Calculated properties

## rutile SnO2 (P42/mnm)
rigid-ion Morse (force field) results
volume per atom: 12.0 Å³/atom
observed: volume = 11.91 Å³/atom (diffraction)

## Mo2WZrSe2Te6 (Pm, No. 6)
rev-vdW-DF2 results
volume per atom: 25.2 Å³/atom